PBEsol predicts that a sheet of TeI (under an in-plane biaxial strain of +0.75%) has a mean distance to the closest neighbouring atom of 2.890 Å, a thickness between the outermost atoms of 4.541 Å, a min. I–1NN distance of 2.774 Å and a distance from iodine to the furthest atom in its first coordination sphere of 3.583 Å.
PET-OMat-S (machine-learned potential) gives GaB2N2P (P3m1) (external pressure of 5 GPa) (remark: without LO-TO splitting) a highest optical phonon frequency at Γ of 1099 cm-1.
PBE predicts that Fe4CoB2P (I4/mcm) has a volume per atom of 9.4 Å^3/atom.
LDA predicts that TiSiO4 (P-6m2) (remark: without LO-TO splitting) has a highest optical phonon frequency at Γ of 1205 cm-1.
r2SCAN gives InBN2 (P3m1) an electron effective mass m* of 0.20 m₀.
r2SCAN predicts that W2Ti2C3Si (P-3m1) (shear strain of +1.2% between the [11-20] and [1-100] directions) has a density of states within about 0.4 eV of the Fermi energy of 0.381 states/eV per atom, a ΔE vs. the undeformed cell of 0.593 meV/atom and a tangential stress of 1.492 GPa.
LDA predicts that ordered Ga0.25Al0.75P0.5As0.5 (P3m1) has a mh* (harmonic average over directions) of 0.230 m₀.
PBE gives ZrTaMn (Imma) a volume per atom of 17.4 Å^3/atom.
PBEsol gives Fe4Co (Fmmm) (remark: doubtful) a density of states within about 0.2 eV of the Fermi energy of 0.853 states/eV per atom.
MACE-MPA-0 (machine-learned potential) gives ordered Mg0.4Zn0.6O (R3m) (remark: without LO-TO splitting) a highest optical phonon frequency at Γ of 564 cm-1.
RPBE gives MnRu3 (Cmmm) (remark: doubtful: it includes the strain energy of another functional's geometry) a formation enthalpy of 0.37 eV per atom.
PET-OMAD-S (machine-learned potential) gives ordered CoGe0.25Si0.75 (R3) ((0001) biaxial strain, ε∥ = -2.25%, ε⊥ = 0) a ΔE vs. the undeformed cell of 18.31 meV/atom and an average in-plane stress (σxx + σyy)/2 (tensile > 0) of -12.73 GPa.
WC gives AlBN2 (R3m) a theoretical bandgap energy of 3.10 eV.
PBEsol predicts that YAlSe3 (R-3c) has a ΔE (vs. Imma phase) of 15.78 meV/atom.
PBE+U gives EuZnAs (P213) a volume per atom of 25.7 Å^3/atom.
PBEsol predicts that YCu4Al8 (I4/mmm) ((001) in-plane biaxial strain of +3%) has a density of states within about 0.4 eV of the Fermi energy of 0.295 states/eV per atom, a ΔE vs. the undeformed cell of 18.05 meV/atom and an average in-plane stress (σxx + σyy)/2 (tensile > 0) of 6.270 GPa.
PBEsol gives Er (Fm-3m) a bulk modulus B of 24 GPa. When Er (P63/mmc) is measured, the bulk modulus is 41.1 GPa.
AM05 predicts that a sheet of MgCl2 has an ionisation energy of 8.24 eV.
r2SCAN gives Cs2LiCoF6 (P-3m1) a largest local magnetic moment (spin contribution) of 3.200 μ_B.
SevenNet-0 (machine-learned potential) gives zinc blende MgTe a vL (polycrystal) of 3.742 km s⁻¹, an aggregate shear-wave velocity VS of 1.807 km s⁻¹ and a θD^el of 185.7 K.
PBE+D3(BJ) predicts that alpha-quartz SiO2 (P3_121) has a volume per atom of 12.6 Å^3/atom. Measurements on SiO2 (P3121) find a volume of 12.58 Å³/atom (diffraction).
LDA gives Na5AgTe3 (P-62m) a volume per atom of 30.2 Å^3/atom.
r2SCAN gives WHfSi2O8 (Imm2) (+1% biaxial strain in the (001) plane) a volume per atom of 9.9 Å^3/atom.
PBEsol predicts that Ru4Co (R-3m) ((0001) in-plane biaxial strain of +2.4%) has a net magnetic moment μ of 0.32 μB/atom.